First-principles data

Compound	Symmetry	System	expt.	Functional	Mean atomic volume [A^3/atom]
Au₃Mg	Pm3̄m	-	Au3Mg (Cmcm): volume = 16.92 Å³/atom (diffraction)	SCAN	16.7
AlBa₂SbO₆	P4/mmm	-	-	SevenNet-l3i5 (machine-learned potential)	13.3
HfSnPb₂O₆	R3m	under uniaxial strain of -3% in the [112̄0] direction	-	GGA-PBE	14.3
ordered Hf₀.₅Ti₀.₅GeSi	C2	-	-	GGA-PBEsol	15.6
WTeMoO₉	P3̄m1	P3̄m1 site ordering, fraction of unlike pairs = 0%	-	PET-OMat-S (machine-learned potential)	14.0
Al₂GaSb₃	P3m1	at a pressure of 3 GPa	-	GGA-PBEsol	27.7
CuPt-ordered InP₀.₅As₀.₅	-	-	-	PBE+D3	27.6
ordered CsO₃I₀.₅Br₀.₅	Cm	-	-	MACE-MPA-0 (machine-learned potential)	22.6
rock-salt NaBr	Fm-3m	-	volume = 26.64 Å³/atom (diffraction)	revPBE+D3(BJ)	25.7
NiCu2	Fm-3m	-	-	GGA-PBEsol	13.0
SnPdCu₂	Fm3̄m	-	-	SevenNet-l3i5 (machine-learned potential)	15.1
RuNiAl2	P4mm	-	-	SevenNet-l3i5 (machine-learned potential)	12.9
GaMg₄Ni₅	P4/m	-	-	r²SCAN	13.3
ordered Ga₀.₅Al₀.₅Sb	R3m	-	-	DFT-LDA	28.1
δ-tungsten mononitride	-	under uniaxial strain of +0.75% in the [112̄0] direction	unstrained WN (P-6m2): volume = 10.23 Å³/atom (diffraction)	GGA-PBE	10.4
MnSe	Cmc21	+2% uniaxial strain along [010]	unstrained MnSe (P63mc): volume = 24.70 Å³/atom (diffraction)	GGA-PBEsol	23.2